{"formula": "TaNbC2", "sg": "P-6m2, no. 187", "xc": "vdW-DF-C09", "remark": "doubtful: it includes the strain energy of another functional's geometry", "ΔHf [eV atom⁻¹]": -0.28}
{"formula": "In4SeS3", "sg": "P3m1, no. 156", "xc": "PET-OMAD-S+D3(BJ) (machine-learned potential)", "bulk elastic modulus [GPa]": 38}
{"formula": "ZrCo2Sn", "sg": "Fm-3m, no. 225", "case": "constrained to the TiCo2Sn lattice", "xc": "r2SCAN meta-GGA", "magnetic moment per atom [μ_B/atom]": 0.50, "measured": "unstrained ZrCo2Sn (Fm-3m): saturation moment per atom = 0.45 μB (polycrystal, SQUID magnetometry)"}
{"formula": "PtCo3SiS2", "sg": "R-3m, no. 166", "case": "at p = 10 GPa", "xc": "DFT (PBE)", "mean density of states in a window of roughly ±0.2 eV centred on EF [states/eV per atom]": 0.800, "spin polarisation of the electronic states near the Fermi level [%]": 14.64, "largest atomic spin magnetic moment [Bohr magnetons]": 0.600}